DFT results

PBE predicts that tetragonal EuNaZn2 (P4/mmm) has a net magnetic moment μ of 0.0 Bohr magnetons per atom.
PBEsol gives rhombohedral FeNi (R-3m) a net magnetic moment μ of 1.6 Bohr magnetons per atom. When FeNi (alloy, Fm-3m) is measured, the saturation moment per atom is 1.64 μB (magnetic induction).
HSE06 predicts that orthorhombic Co2O8TiW (Amm2) (remark: not the ground state) has a net magnetic moment μ of 0.7 Bohr magnetons per atom.
PBE+U gives Mn2GeMoO7 (Cm) (-1% biaxial strain in the (001) plane) a net magnetic moment μ of 0.9 Bohr magnetons per atom.
PBE+U predicts that orthorhombic AlGd2Ge3 (Pnma) has a net magnetic moment μ of 2.4 Bohr magnetons per atom.
vdW-DF-cx gives cubic MnSe2 (Pa-3) a net magnetic moment μ of 0.3 Bohr magnetons per atom. Experimentally, MnSe2 (P-3m1) has a saturation moment per atom of 1.3 μB (monolayer, film, approximate, MBE-grown on GaSe-seeded GaAs).
PBE+U predicts that triclinic CuMnMo2O8 (P-1) has a net magnetic moment μ of 0.3 Bohr magnetons per atom.
HSE06 predicts that cobalt blue (Al2CoO4) (biaxially strained by +2.4% in the (001) plane) has a net magnetic moment μ of 0.0 Bohr magnetons per atom.
PBE predicts that orthorhombic Cr2MoO9 (Cmmm) has a net magnetic moment μ of 0.0 Bohr magnetons per atom.
PBE predicts that TiYSc2O6 (R32) has a net magnetic moment μ of 0.1 Bohr magnetons per atom.
PBE gives cubic AgMnPtSn (F-43m) a net magnetic moment μ of 1.0 Bohr magnetons per atom.
PBEsol gives tetragonal CsF6HgMnRb (P42/mmc) (remark: doubtful) a net magnetic moment μ of 0.5 Bohr magnetons per atom.
r2SCAN gives MgMnFe4O8 (F-43m) a net magnetic moment μ of 1.1 Bohr magnetons per atom.
PBEsol gives Li2FeSe3 (Cm) a net magnetic moment μ of 0.0 Bohr magnetons per atom.
PBE+U predicts that monoclinic CuO4Tl2V (P21) has a net magnetic moment μ of 0.0 Bohr magnetons per atom.
PBEsol predicts that orthorhombic O5VW (Pmn21) (biaxially strained by -2.4% in the (001) plane) has a net magnetic moment μ of 0.1 Bohr magnetons per atom.
PBE gives tetragonal Fe2O6SnSr (P4/mmm) (at 1.5 GPa) a net magnetic moment μ of 0.7 Bohr magnetons per atom.
optB88-vdW predicts that hexagonal Fe6Ge6Hf (P6/mmm) has a net magnetic moment μ of 0.8 Bohr magnetons per atom.
LDA gives tetragonal AuMnSb (P4/nmm) (remark: not the ground state) a net magnetic moment μ of 0.8 Bohr magnetons per atom.
r2SCAN gives tetragonal CoFe2Pd (P4/mmm) ([100], [001] shear strain component = +4.5%) a net magnetic moment μ of 2.1 Bohr magnetons per atom.
PBE+U gives triclinic Cu5O6V2 (P1) a net magnetic moment μ of 0.2 Bohr magnetons per atom.
rev-vdW-DF2 gives trigonal Br2Cu (P-3m1) a net magnetic moment μ of 0.3 Bohr magnetons per atom.
PBEsol predicts that CdMnSeTe (Cm) (+1.5% uniaxial strain along [100]) has a net magnetic moment μ of 0.0 Bohr magnetons per atom.
WC predicts that Cu2Sb-type AlGeMn (P4/nmm) ([001] axis strained uniaxially by -3%) has a net magnetic moment μ of 0.5 Bohr magnetons per atom. Experiment gives unstrained AlGeMn (Cu2Sb type, P4/nmm) a saturation moment per atom of 0.567 μB (spontaneous moment).